Calculated properties

GaAl6P2As5 in Imm2 | PET-OMAD-S (machine-learned potential) | bulk modulus: 71 GPa
Co₃NiSi₄Yb₂ in C222 | BEEF-vdW (remark: doubtful: it includes the strain energy of another functional's geometry) | formation energy: -0.6 eV per atom
Hf2VGe2 in P4/mbm | DFT (LDA) | formation energy: -0.7 eV per atom
ordered CrTa₀.₅Nb₀.₅C₂ in Imma, Imma chemical order, 46% hetero-pairs | HISS | magnetic moment: 0.7 μB per atom
AgGa₃La₂Pd₃Pt in Cm, (001) in-plane biaxial strain of -1% | hybrid DFT (HSE06) | density of states within about 0.4 eV of the Fermi level: 0.402 states/eV per atom
S₂Se₃TeW₃ in Cm, applied [100]–[010] shear of +2.25% | rev-vdW-DF2 | electron effective mass: 0.60 electron masses
NiAl3 in Pmmm | v2-sregTM | density of states within about 0.2 eV of the Fermi level: 0.408 states/eV per atom | mean Fermi velocity: 7.186 10⁵ m/s
Nb2MoReSe8 in P3m1, on the lattice of Nb2MoReS8 | DFT (LDA) | magnetic moment: 0.0 μB per atom
CaMgSb₂ in I4/mmm | DFT (PBEsol) | lattice constant a: 4.370 Å | lattice constant c: 22.36 Å | density: 4.791 g/cm³ | mean distance to the nearest neighbour: 3.033 Å
CsTe₅UZr in Pmma, applied [001]–[010] shear of +1.5% | TM | density of states within about 0.4 eV of the Fermi level: 0.578 states/eV per atom | spin polarisation near the Fermi level: 51.38 % | largest spin moment on one atom: 2.013 μB
scheelite-type lead(II) tungstate in I4₁/a, ε_[001] = -0.5%, uniaxial | v2-sregTM | theoretical smallest direct gap: 3.583 eV; vs measured: unstrained PbWO4 (I41/a): optical gap = 4.3 eV (exciton peak from polarized reflectivity)
AgAuNiSb in P3m1 | HISS+SOC | theoretical band gap: 0.0 eV
CdNi₅P in P4/mmm | PBEsol+DMFT | largest lasting moment of a d shell in the paramagnet: 0.179 μB | largest instantaneous moment of a d shell: 0.976 μB | mass enhancement of the quasiparticles: 1.498
HfNb₃Pt₈ in Immm | DFT (PBEsol) | bulk modulus: 250 GPa
Al₄Cu₂Fe in R3̄m | optB88-vdW | density of states within about 0.2 eV of the Fermi level: 0.346 states/eV per atom
Ag₃C₄N₄NaS₄ in P1 | DFT (r2SCAN) | theoretical smallest direct gap: 3.054 eV
Pb₃Se₂Te₃Zn₂ in R3m | hybrid DFT (HSE06) | theoretical band gap: 0.6 eV
ordered W₀.₅Mo₀.₅Ge₀.₅Si₁.₅ in P4mm, (001) in-plane biaxial strain of +2.25% | DFT (r2SCAN) | theoretical band gap: 0.0 eV
AgAu₃Cr₂Ni₂ in Fmmm | BEEF-vdW | magnetic moment: 1.1 μB per atom
ordered NbMo₂.₅W₂.₅ in P2/c, (001) in-plane biaxial strain of +0.5% | hybrid DFT (HSE06) | volume: 16 Å³ per atom
MgSc₅SnZr in Amm2 | DFT (LDA) | theoretical band gap: 0.0 eV
C10H10Fe in P21/c | GW (G0W0 from HSE06) | theoretical smallest direct gap: 5.458 eV
TiMoAs in P-62m | MACE-MPA-0 (machine-learned potential) | volume: 15 Å³ per atom
Fe₃Ni₄Pt in Pmmm, ε_[100] = -1%, uniaxial | EAM (force field) | volume: 11 Å³ per atom
Ga2ZrO5 in Cmcm | SevenNet-l3i5 (machine-learned potential) | shear modulus (Hill average): 51.13 GPa | Young's modulus (Hill average): 136.2 GPa | Poisson's ratio (Hill average): 0.332 | longitudinal speed of sound in a polycrystal: 6.308 km/s | transverse speed of sound in a polycrystal: 3.165 km/s | elastic Debye temperature: 453.8 K
C₃Si in Pmma, (001) in-plane biaxial strain of +4.5% | DFT (r2SCAN) | volume: 9 Å³ per atom
HgKRbTe in F4̄3m | DFT (r2SCAN) | elastic constant C44: 11.08 GPa | Poisson's ratio (Hill average): 0.254 | longitudinal speed of sound in a polycrystal: 2.398 km/s | transverse speed of sound in a polycrystal: 1.376 km/s | elastic Debye temperature: 135.4 K
Ba₃Ge₃Pb₂SbSr₃ in C2, (010) in-plane biaxial strain of +2% | HSE12s | theoretical band gap: 0.0 eV
ordered HfS₀.₂Se₁.₈ in P3m1 | DFT (r2SCAN) | hole mass (harmonic mean over directions): 0.292 m_e
FeSc2Si2 in Immm | SevenNet-0 (machine-learned potential) | volume: 16 Å³ per atom
Co₃CuNi₂Ta₂ in Cmmm | DFT (PBEsol) | elastic Debye temperature: 450.1 K
C₄H₃Cl₂NS in P2₁/c | DFT (LDA) | electron effective mass: 1.78 electron masses